Computed values

Compound	Space group	System	Functional	Remark	Result	experiment
CrWFe10	Cm	-	r2SCAN meta-GGA	doubtful: it includes the strain energy of another functional's geometry	enthalpy of formation 0.65 eV/atom	-
CsK2AsO4	I-42m	under uniaxial strain of +0.5% in the [110] direction	HSE06 hybrid DFT	-	average transverse strain -0.220 %	-
Sr2Au2Bi	P4/mbm	-	vdW-DF2	-	density of states within about 0.2 eV of the Fermi energy 0.517 states/eV per atom	-
C6H4BCl3N2Se	C2/m	-	rVV10	without LO-TO splitting	highest-frequency Γ mode without LO–TO splitting 3159 1/cm	-
Nb6GaBi	Pm-3	-	DFT (PBEsol)	-	enthalpy of formation -0.10 eV/atom	-
Ge4SSe3	Pm	+2% strain along the [010] axis, no transverse cell relaxation	mBJ	-	calculated direct gap E_g,dir 1.489 eV	-
MoNbV2C3	R3m	-	r2SCAN meta-GGA	-	enthalpy of formation -0.45 eV/atom	-
C10H8Cl2F2N2Pt	P-1	at 1 GPa	r²SCAN+D3(BJ)-ATM+SOC	-	cell volume per atom 10.9 A^3/atom	C10H8Cl2F2N2Pt (P-1) at ambient pressure: volume 11.95 Å³/atom (150 K, diffraction)
C2H7N3O2	P-1	at 2 GPa	r²SCAN+D4	-	average electron effective mass 2.91 m_e	-
K6OSe2	P-3m1	under +1.5% shear between [1-100] and [0001]	DSH	-	strong-absorption edge at α = 10 × 10⁴ cm⁻¹ 4.692 eV; spectral reflectance at 589 nm 8.223 %; real refractive index (589 nm) 1.804; extinction coefficient at 589 nm 0.000; real refractive index (193 nm) 2.573; extinction coefficient at 193 nm 0.500	-
FeCuC5N6O	I4mm	-0.8% equibiaxial strain in (110)	PBEsol+DMFT	-	largest paramagnetic-state d-shell local moment at long times 0.733 Bohr magnetons; maximum instantaneous local moment of a d shell 1.528 Bohr magnetons	-
BaCdAsF	P4/nmm	+1.5% uniaxial strain along [001], other dimensions held	DFT (PBEsol)	-	orientationally averaged effective hole mass (harmonic average) 0.340 m_e; energy relative to the unstrained structure 0.935 meV/atom; uniaxial tensile stress (negative in compression) 0.903 GPa	-
HfFe4Al8	I4/mmm	5 GPa	r2SCAN meta-GGA	-	cell volume per atom 13.5 A^3/atom	-
KAlO2	Pbca	-	DFT-LDA	-	average electron effective mass 0.44 m_e	-
SrMnWO6	P312	-	SCAN+rVV10	-	net spin moment 0.33 μB/atom	-
CaPdPO6	P312	-	r²SCAN+rVV10	-	enthalpy of formation -1.81 eV/atom	-
Re2MoTe6	C2/m	-	rev-vdW-DF2	doubtful: two programs disagree under rev-vdW-DF2	enthalpy of formation 0.03 eV/atom	-
TaV2Nb2Si10	I4/mmm	-	r2SCAN meta-GGA	-	density of states within about 0.4 eV of the Fermi energy 0.343 states/eV per atom	-
C6H8O4	P1	3 GPa	TASK	doubtful: the cell's symmetry or starting geometry may have kept it from a lower structure	average electron effective mass 2.65 m_e	-
Cs2NaYbI6	Fm-3m	-	HSE06 hybrid DFT	4f levels left out	calculated direct gap E_g,dir 4.437 eV; orientationally averaged effective hole mass (harmonic average) 1.014 m_e	-
CrS2	Fmm2	-	HSE06+D3(BJ)	-	calculated E_g 1.14 eV	-
LiIn3P2Te2	P-4m2	-	DFT (PBEsol)	without LO-TO splitting	highest-frequency Γ mode without LO–TO splitting 358 1/cm	-
Co4Pt5Cu	P4/mmm	-	DFT-LDA	-	enthalpy of formation -0.07 eV/atom	-
C12H24MnN6O2S4	P21/c	at 4 GPa	MVS	-	net spin moment 0.10 μB/atom	-